Simulation summary

Ag2PdF (R3m), (0001)-oriented surface, slab: large / r²SCAN / energy of adsorption of H2O (r²SCAN meta-GGA): -1.01 eV / energy of adsorption of NH3 (r²SCAN meta-GGA): -1.45 eV / r2SCAN adsorption energy difference (H2O minus NH3): 0.44 eV
AgLa2CsTe4 (Cmcm) / r2SCAN+rVV10 / bulk modulus K: 34 GPa
thiogallate-type Al2CdSe4 / HSE06 / calculated E_gap: 3.1 eV [experiment: band gap 3.08 eV (13 K, optical energy gap)]
Ga2Ge2O7 (P21/c) / r2SCANh / calculated smallest direct gap: 3.99 eV / D_calc: 5.11 g cm⁻³ / energy relative to competing phases: 59 meV per atom